First-principles data

compound  space group  case  lab value  theory  remark  result
surface reaction AlH<sub>3</sub>F_ads → AlH<sub>3</sub>_ads + F_ads on RhAl(110), Al/Rh termination  -  -  -  optB88-vdW//rev-vdW-DF2  this method puts whole depositions too far uphill  energy change of the surface reaction, each species adsorbed on its own 1.01 eV
SiO<sub>2</sub>  -  primary O recoil, low-quartz structure, supercell of 180 atoms at 0 K, struck atom bound to 2 Si and launched with 15.7 eV along [0.1 0.09 -0.19 1], 54° from the vector to a bonded atom, Si at forward distance 1.0 Å and lateral offset 1.3 Å, one simulation  -  HSE06 on r²SCAN geometries  not checked against measurements  total formation energy of the relaxed residual defects 8.07 eV
polar Pca2₁ phase of HfO<sub>2</sub> with 3.12 cat.% Ca and compensating vacancies on 1.56% of O sites  -  (001) thin film, in-plane biaxial strain +1%, one Hf<sub>31</sub>CaO<sub>63</sub> quasirandom supercell, homogeneous ferroelectric switching with the path passing through the tetragonal polymorph  -  PBEsol  not checked against measurements; the tetragonal structure is no minimum here, so the path may pass by others  polarisation switching barrier 65.5 meV per formula unit; energy offset of the reversed-polarization state from the starting state, without dopant migration 13.3 meV per formula unit; c-axis spontaneous polarization, half the polarization change on switching 46.9 μC/cm²
B2 ScCd  Pm-3m  r2SCAN structure  -  PBEsol  -  ballistic conductance per unit area across the (001) plane 0.593 ×10¹⁵ S/m²; ballistic conductance per unit area across the (110) plane 0.671 ×10¹⁵ S/m²; ballistic conductance per unit area across the (111) plane 0.688 ×10¹⁵ S/m²
SnO<sub>2</sub> with an amorphous structure  -  reaction Sn-O + HF → Sn-F + H-O of one molecule with one Sn-O bond, site selected for a low-lying product state, Sn–O distance 1.97 Å, first shell of 5 O for the attacked Sn and 2 Sn for the leaving O, Sn–O–Sn = 142°  -  rev-vdW-DF2 on r²SCAN+rVV10 geometries  the same calculation in r2SCAN+rVV10 missed its lab check on reaction energies; a learned potential made the glass; other bonds change too; the search is unsure in glasses with a metal; the molecule splits at another bond first; the attacked bond doesn't fully break  energy of reaction from the separated gas molecule and glass, negative when energetically favored -1.29 eV
N(Si)2(Al) dangling-bond defect near the interfaces of Si<sub>3</sub>N<sub>4</sub> with the polar faces of Al<sub>0.25</sub>Ga<sub>0.75</sub>N  -  1.2 Å into the amorphous Si3N4 from interface 1, the metal face, (0001), of Al0.25Ga0.75N against Si3N4, total charge 0, reaction: N• + H2 → N-H + H  -  RPBE  one path at one site in one model; the released atom ends up bonded, not free; an end point may not be fully relaxed; the start is hardly a minimum; not checked against measurements  activation energy of the forward reaction 0.02 eV; energy of the final state relative to the initial state -0.47 eV
MgF<sub>2</sub>  P4<sub>2</sub>/mnm, No. 136  structure type: rutile  band gap = 12.4 eV (reflectance)  r2SCAN  on a k-mesh that may miss the band edges  calculated band gap 8.10 eV
reaction PH* → H* + P* on Ni/Si-terminated NiSi(010) (axes b < a < c)  -  -  -  r²SCAN+rVV10//rev-vdW-DF2  the same calculation in rev-vdW-DF2 missed its lab check  reaction barrier measured from the adsorbed reactant 0.21 eV
clean ruthenium (0001) surface  -  (1-ethyl-1,4-cyclohexadiene)(ethylbenzene)ruthenium adsorbed on a full inhibitor layer of acetylacetone (enol) (bound by Hacac → C5H7O2* + ½ H2; 2.5 per nm²), less one molecule per cell,, cell footprint 1.57 nm²  -  r²SCAN+rVV10  not checked against measurements  molecular adsorption energy (negative if bound) -1.29 eV
unsupported 8-cation-layer ZrO<sub>2</sub> (011) slab cleaved from the monoclinic P21/c phase  -  exchange of one O for 2 F on both faces, 2 per face per 38 Å² cell  -  r²SCAN+rVV10  not checked against measurements  average bond length d of surface F atoms with 1 cation neighbor 1.89 Å; mean net atomic charge from Bader analysis for surface fluorine bound to 1 cation -0.66 e; average metal–fluorine bond distance for surface F bonded to 2 cations 2.11 Å; avg. Bader charge of surface F (CN = 2) -0.75 e; average metal–fluorine bond distance for surface F bonded to 3 cations 2.27 Å; avg. Bader charge of surface F (CN = 3) -0.79 e
NbPSe  Immm  r2SCAN structure, axes a < b < c  -  HSE06 + Boltzmann transport with a constant relaxation time  the same calculation in r2SCAN missed its lab check on Hall coefficients for a constant mean free path; a component's sign depends on the scattering that is assumed; so anisotropic that a polycrystal's value can lie far from the mean  295 K ordinary Hall coeff. (low field, B along a, − for electrons, + for holes) 4.30 ×10⁻¹⁰ m³/C; weak-field ordinary Hall coefficient at 295 K with the magnetic field along the b axis -4.25 ×10⁻¹⁰ m³/C; ordinary Hall coefficient R<sub>0</sub> in the low-field limit (T = 295 K, H ∥ c, negative for electrons) -2.45 ×10⁻¹⁰ m³/C; ordinary R<sub>H</sub> at 295 K (low-field limit, directional average, negative if electron-like) -0.799 ×10⁻¹⁰ m³/C
indium zinc oxide (amorphous, 2 In per 1 Zn)  -  11 non-hydroxyl O atoms (those within 4 Å of the defect) at interstitial H (charge -1; as a hydroxyl; nearest metals Zn at 2.5 Å, Zn at 2.6 Å, In at 2.6 Å, In at 2.6 Å and In at 2.8 Å)  -  r2SCAN  not checked against measurements; a learned potential made the glass; it may ionize in a larger cell; metals trap two of the electrons, and in HSE06 such forms are almost never as stable as charge +1; includes a lasting rearrangement of the glass; without the cell's charged background, about 0.2 eV higher per unit of positive charge  average initial-state O 1s BE shift vs. the same atoms in the defect-free cell -0.18 eV
beta-Ga<sub>2</sub>O<sub>3</sub>  -  C<sub>O</sub>-N<sub>O</sub> associate, most stable configuration of each charge state  -  r2SCAN  not checked against measurements  minimum principal component of the elastic dipole tensor, charge state +3, Fermi level at the valence band maximum (positive for expansion) 2.2 eV; P<sub>2</sub> (principal elastic dipole components ordered P<sub>1</sub> ≤ P<sub>2</sub> ≤ P<sub>3</sub>, positive = expansive), q = +3, E<sub>F</sub> = E<sub>VBM</sub> 14.2 eV; largest eigenvalue of the defect force-dipole tensor at charge +3, with the Fermi level at the valence band edge (positive when the defect expands the lattice) 19.3 eV
one Ir atom on free-standing graphene with a divacancy whose 4 rim atoms are replaced by N  -  where it lands  -  r²SCAN+rVV10  the spin state depends on the k-mesh  local magnetic moment on the Ir atom from Hirshfeld partitioning 0.57 μ_B; total spin moment M<sub>tot</sub> 1 μ_B
Cu  Fm-3m, No. 225  freestanding (111) thin film (t = 3.1 nm), slab of 15 atomic layers, ordered N adlayer (9 atoms/nm²) on the top surface  -  RPBE on rescaled r²SCAN geometries  not checked against measurements  energy of adsorption per nitrogen atom from 1/2 N<sub>2</sub>, negative when bound, neglecting zero-point vibrations 2.20 eV
BN  F-43m, No. 216  Cl<sub>N</sub>, q = +2, defect density 1×10²⁰ cm⁻³, without phonon-carrier scattering  -  r²SCAN + T-matrix and Boltzmann transport  this method missed its lab check on dopants that give free carriers; the defect's scattering is probably a little low  κ<sub>L</sub> reduction at 300 K 47 %; increase in thermal resistivity at 300 K 1.1 m K/kW